- AgAl$_3$ (space group P4/mmm), with -1% equibiaxial strain applied parallel to (001): PBE+D3(BJ) density of states within about 0.4 eV of the Fermi level 0.317 states/eV per atom
- BaMn$_2$As$_2$ (space group I4/mmm): DFT-PBEsol density of states within about 0.4 eV of the Fermi level 0.415 states/eV per atom, largest spin moment on one atom 3.116 μB [lab value: ordered moment = 3.9 μB (ThCr2Si2 type, for Mn)]
- LiAg (space group P3m1), neutral Ag-site vacancy (V$_\text{Ag}$) (site 1 of 2), cell size N$_{atoms}$ = 36: r2SCAN+D4 density of states within about 0.4 eV of the Fermi level 0.330 states/eV per atom
- Sr5P3O12 (space group P-1): DFT-PBEsol (remark: doubtful) density of states within about 0.4 eV of the Fermi level 0.088 states/eV per atom
- ScBSe$_3$ (space group I$\bar{4}$m2), at a (001) biaxial strain of -1.5%, indices referred to the ordered structure's axes: DFT (LDA) density of states within about 0.4 eV of the Fermi level 0.243 states/eV per atom
- Al3InPAs2Sb (space group Amm2), neutral In-on-Al antisite (next to 2 As, 2 P and 2 Sb), 32-atom cell: DFT (r2SCAN) density of states within about 0.4 eV of the Fermi level 0.343 states/eV per atom
- ordered W$_{0.5}$Mo$_{0.5}$N (space group P6$_3$/mmc): DFT-PBEsol density of states within about 0.4 eV of the Fermi level 0.383 states/eV per atom
- RuO2 (space group I41/amd): WC density of states within about 0.4 eV of the Fermi level 0.669 states/eV per atom
- LiOsO$_3$ (space group R$\bar{3}$c), Bi replacing Os (Bi$_\text{Os}$), 1 out of 8: DFT-PBE density of states within about 0.4 eV of the Fermi level 0.552 states/eV per atom
- In$_2$GaSb$_3$ (space group P3m1), neutral antisite In on the Ga sublattice (In$_\text{Ga}$), cell size N$_{atoms}$ = 24: RPBE (remark: doubtful) density of states within about 0.4 eV of the Fermi level 0.030 states/eV per atom
- α′-Ag3In (space group Pm-3m), neutral O interstitial, 32-atom cell: DFT (r2SCAN) (remark: doubtful) density of states within about 0.4 eV of the Fermi level 0.267 states/eV per atom
- HfZr$_2$CN$_2$ (space group P$\bar{3}$m1), neutral antisite Hf on the Zr sublattice (Hf$_\text{Zr}$), cell size N$_{atoms}$ = 24: DFT-PBEsol density of states within about 0.4 eV of the Fermi level 0.289 states/eV per atom
- Ag (space group Fm$\bar{3}$m): r2SCAN+rVV10 (remark: doubtful) density of states within about 0.4 eV of the Fermi level 0.267 states/eV per atom
- CuIn$_2$S$_4$ (space group I4$_1$/amd), Ge replacing In (Ge$_\text{In}$), 1 out of 8: DFT (LDA) (remark: doubtful) density of states within about 0.4 eV of the Fermi level 0.436 states/eV per atom
- Ga6N5As (space group P3m1), neutral N vacancy (site 2 of 5), 36-atom cell: vdW-DF-C09 density of states within about 0.4 eV of the Fermi level 0.202 states/eV per atom
- Pd$_3$Zn (space group P6$_3$/mmc): DFT (LDA) (remark: doubtful) density of states within about 0.4 eV of the Fermi level 0.834 states/eV per atom